First-principles data

| compound | space group | case | theory | atomic volume [Å³/atom] | experimental value |
|---|---|---|---|---|---|
| MgO$_{2}$Zn | P3m1, #156 | at 7.5 GPa | PBE+D3 | 11.6 | - |
| CaPb2 | P63/mmc | -2% biaxial strain in the (0001) plane | r²SCAN | 31.5 | - |
| Ge$_{5}$Si | Imm2, #44 | +1.5% biaxial strain in the (001) plane | PET-OMAD-S (machine-learned potential) | 22.6 | - |
| Zr2FePt3 | R-3m | - | GGA-PBEsol | 16.4 | - |
| cuprite Cu$_{2}$O | - | +1.5% uniaxial strain along [111] | GGA-PBEsol | 12.6 | unstrained Cu2O (Pn-3m): volume = 12.97 Å³/atom (diffraction) |
| Ge2Sc2O5 | P-3m1 | - | DFT-LDA | 12.4 | - |
| simple cubic Sn | - | - | GFN1-xTB (tight binding) | 24.4 | Sn (I41/amd): volume = 27.05 Å³/atom (diffraction) |
| AsGaInSb | R3m, #160 | - | GGA-PBE | 29.9 | - |
| CrF$_{6}$LiZn | P$\bar{3}$1c, #163 | - | PBE+U | 11.2 | - |
| ZnTe | P6422 | - | DFT-LDA | 24.1 | ZnTe (F-43m): volume = 28.22 Å³/atom (diffraction) |
| m-O$_{2}$Zr | - | +3% biaxial strain in the (001) plane | rigid-ion Morse (force field) | 12.2 | unstrained O2Zr (P21/c): volume = 11.70 Å³/atom (diffraction) |
| AlAs$_{4}$In$_{3}$ | Cm, #8 | - | GGA-PBEsol | 26.7 | - |
| γ-BLiO$_{2}$ | - | - | PET-OMAD-S (machine-learned potential) | 7.2 | BLiO2 (P21/c): volume = 9.26 Å³/atom (diffraction) |
| CoIrNi$_{2}$Si$_{8}$ | P4mm, #99 | - | GFN1-xTB (tight binding) | 14.9 | - |
| BiClLiSb | R3m, #160 | at 1 GPa | PBE+D3(BJ) | 29.9 | - |
| Bi$_{2}$CdPb | P$\bar{4}$m2, #115 | at 2 GPa | PET-OMAD-S (machine-learned potential) | 36.9 | - |